First-principles data

## ZrHfZn (I4mm, No. 107), at the lattice parameters of ZrTiZn
PET-MAD-S 1.6 (machine-learned potential) results
remark: without LO-TO splitting
maximum zone-center phonon frequency (no LO-TO splitting): 204 cm-1

## MgCd₂S₂Se (Imm2, No. 44), at p = 1 GPa
PBEsol results
remark: without LO-TO splitting
maximum zone-center phonon frequency (no LO-TO splitting): 343 cm-1

## Ru₃Pt (Pm3̄m, No. 221)
HSEsol results
remark: without LO-TO splitting
maximum zone-center phonon frequency (no LO-TO splitting): 199 cm-1

## alpha-germanium telluride (R3m, No. 160)
LDA results
remark: without LO-TO splitting
maximum zone-center phonon frequency (no LO-TO splitting): 135 cm-1
experiment: highest zone-centre phonon 122 cm⁻¹ (rhombohedral, A1 mode, Raman)

## CrZrCN (R3m, No. 160)
PET-OMat-S (machine-learned potential) results
remark: not the ground state; without LO-TO splitting
maximum zone-center phonon frequency (no LO-TO splitting): 634 cm-1

## La₂CuGe (Fm3̄m, No. 225)
HSE06 results
remark: without LO-TO splitting
maximum zone-center phonon frequency (no LO-TO splitting): 132 cm-1

## SrYIr₄ (F4̄3m, No. 216)
PET-MAD-S 1.6 (machine-learned potential) results
remark: without LO-TO splitting
maximum zone-center phonon frequency (no LO-TO splitting): 188 cm-1

## 1T-tin diselenide (P3̄m1, No. 164), at p = 2 GPa
r2SCAN+D3(BJ) results
remark: without LO-TO splitting
maximum zone-center phonon frequency (no LO-TO splitting): 254 cm-1

## WAlS₄ (Cmmm, No. 65), shear strain of +3.6% between the [100] and [001] directions
PBEsol results
remark: without LO-TO splitting
maximum zone-center phonon frequency (no LO-TO splitting): 446 cm-1

## CdPb₃Se₃Te (R3m, No. 160)
PBEsol results
remark: without LO-TO splitting
maximum zone-center phonon frequency (no LO-TO splitting): 180 cm-1

## Cu₂Al (Cmmm, No. 65)
PBEsol results
remark: without LO-TO splitting
maximum zone-center phonon frequency (no LO-TO splitting): 328 cm-1

## BaZnOTe (P3m1, No. 156)
PBEsol results
remark: without LO-TO splitting
maximum zone-center phonon frequency (no LO-TO splitting): 504 cm-1

## LuAuSSe (R3̄m, No. 166)
r2SCAN results
remark: without LO-TO splitting
maximum zone-center phonon frequency (no LO-TO splitting): 294 cm-1

## Cu₂SiO₃ (Cmc2₁, No. 36)
PET-MAD-S 1.6+D3(BJ) (machine-learned potential) results
remark: without LO-TO splitting
maximum zone-center phonon frequency (no LO-TO splitting): 1178 cm-1

## Mg₂HgZn₂S₅ (I4̄m2, No. 119), at p = 1.5 GPa
r2SCAN results
remark: without LO-TO splitting
maximum zone-center phonon frequency (no LO-TO splitting): 404 cm-1

## gallium selenide (C2/m, No. 12), at the lattice parameters of GaTe
r2SCAN+D3(BJ) results
remark: without LO-TO splitting
maximum zone-center phonon frequency (no LO-TO splitting): 295 cm-1
experiment: unstrained GaSe (hexagonal layered, epsilon or beta polytype, P-6m2): highest zone-centre phonon 308.5 cm⁻¹ (single crystal, Raman scattering)